formula  space group  functional  calculated band gap [eV]  expt.
orthorhombic InS (indium sulfide)  Pbca  DD-r2SCANH with spin-orbit coupling  2.93  InS (Pnnm): band gap = 1.9 eV (single crystal, 300 K, optical measurements)
cubic LiIn5Se8 (lithium indium selenide)  F-43m  r2SCAN+rVV10  0.35  -